Calculated properties

Within PET-OMAD-S (machine-learned potential), BeHgSiSe4 in I-4 (on the lattice of BeHgGeSe4) is found to have a C44 of 32.33 GPa, a ν (Hill average) of 0.240, an isotropic aggregate V_P of 3.555 km s⁻¹, a v_t (polycrystal) of 2.078 km s⁻¹ and a Debye temperature derived from elastic moduli of 239.8 K.

Within r²SCAN+D3(BJ), rhombohedral ordered InTe0.5Se0.25S0.25 in R3m ((0001)-plane biaxial strain: +2.25%) is found to have a calculated minimum direct energy gap of 0.298 eV.

Within rev-vdW-DF2, trigonal ordered Hf0.5Zr0.5SeTe in P-3m1 (constrained to the HfTiSe2Te2 lattice) is found to have an average nearest-neighbor distance of 2.765 angstrom and a ⟨d_NN⟩ (Zr site, 6-fold coordination) of 2.686 angstrom.

trigonal PbMg5S4Se2 in P3m1 was studied in BEEF-vdW, where its E_f equals -1.28 eV atom⁻¹.

Within PBEsol+DMFT, Mn3Ir in P63/mmc is found to have a largest paramagnetic-state d-shell local moment at long times of 0.365 μ_B, a largest equal-time local magnetic moment of any d shell of 2.070 μ_B and a quasiparticle mass enhancement of 1.452.

Within HSE06+D3, monoclinic C7H5P in Pc is found to have a calculated minimum direct energy gap of 4.170 eV.

Within PET-OMAD-S+D3(BJ) (machine-learned potential), orthorhombic rubidium gold selenide RbAuSe in Cmcm ((001)-plane biaxial strain: +1%) is found to have an E_strain of 0.779 meV per atom and a half-trace of the in-plane stress tensor (compression negative) of 0.438 GPa.

Measurements on unstrained InSe (P63/mmc) find a band gap of 1.27 eV (300 K, optical absorption). Within optB86b-vdW, β-InSe (uniaxial [0001] strain of -1%) is found to have a calculated minimum direct energy gap of 0.281 eV.

Experimentally, unstrained CuAlTe2 (I-42d) has a band gap of 2.06 eV (approximate). Within hybrid DFT (HSE06), CuAlTe2 in I-42d (-2.25% uniaxial strain along [001]) is found to have a calculated minimum direct energy gap of 2.205 eV and a hole effective mass (harmonic mean over directions) of 0.313 m_0.

Within DFT (r2SCAN), orthorhombic intermetallic MnFe8Ni3 in Pmmm is found to have a DOS near E_F (about ±0.4 eV) of 0.646 states/eV per atom, a degree of spin polarisation around E_F of -56.11 %, a Voigt–Reuss–Hill shear modulus of 84.55 GPa, a modulus of elasticity (Hill average) of 218.9 GPa, a max. atomic spin moment m_s of 3.540 μ_B and a ν (Hill average) of 0.294.

Measurements on Al2SiO5 (P-1) find a band gap of 9.4 eV (kyanite, 300 K, normal-incidence specular reflectance). kyanite (Al2SiO5) in P-1 was studied in SCAN, where its calculated minimum direct energy gap equals 6.693 eV.

Within MACE-MPA-0 (machine-learned potential), tetragonal intermetallic Au8Li in I4/mmm is found to have a frequency of the lowest Γ-point optical mode (negative values denote imaginary frequencies) of 54.48 cm-1.

Within LMBJ, hexagonal potassium scandium sulfide KScS2 in P63/mmc is found to have a calculated minimum direct energy gap of 3.351 eV.

Within SevenNet-0 (machine-learned potential), monoclinic ordered ZnSiP1.5Sb0.5 in C2 is found to have a frequency of the lowest Γ-point optical mode (negative values denote imaginary frequencies) of 72.65 cm-1.

orthorhombic titanium tin telluride TiSnTe4 in Cmc21 was studied in rev-vdW-DF2, where its E_f equals -0.39 eV atom⁻¹.

Within DFT (r2SCAN), monoclinic tungsten chromium oxide W3CrO12 in Cm is found to have a ⟨d_NN⟩ (Cr site, 3-fold coordination) of 1.633 angstrom.

CsCaI3 in Cmcm was studied in MACE-MPA-0 (machine-learned potential) (remark: without LO-TO splitting), where its maximum zone-center phonon frequency (no LO-TO splitting) equals 182 cm-1.

Within SevenNet-l3i5 (machine-learned potential), orthorhombic ordered Al0.5Ga0.5B2 in Fmm2 is found to have an E_f of 0.14 eV atom⁻¹.

Within DFT (PBEsol), Sc2Au2Zn3 in C2/m is found to have an E_f of -0.55 eV atom⁻¹.

Ni2Cu3 in Immm (-1% biaxial strain in the (100) plane) was studied in MEAM (force field), where its E_strain equals 2.120 meV per atom and its half-trace of the in-plane stress tensor (compression negative) equals -2.997 GPa.

Within r²SCAN+rVV10, trigonal silver technetium fluoride Ag2TcF6 in P-3m1 (remark: doubtful: the average over energy may be far from the value at the Fermi level itself, and can even change the other way) is found to have a DOS near E_F (about ±0.2 eV) of 1.642 states/eV per atom.

double perovskite Ba2MgUO6 ((111)-plane biaxial strain: +3%) was studied in DFT (r2SCAN), where its static k value equals 23.4.

Pd3NiSn2Sb6 in R-3 (+1.5% biaxial strain in the (10-10) plane) was studied in DFT (r2SCAN), where its c-axis lattice parameter equals 11.33 angstrom, its mass per unit volume equals 8.143 g/cm³, its average nearest-neighbor distance equals 2.635 angstrom, its minimum first-shell coordination distance d_min of Sn equals 2.665 angstrom, its largest Sn–ligand distance in the first coordination shell equals 2.891 angstrom and its out-of-plane strain normal to (10-10) equals -1.905 %.

Within revPBE0, GdI3O9 in P21/c is found to have a net magnetic moment μ of 0.54 Bohr magnetons per atom.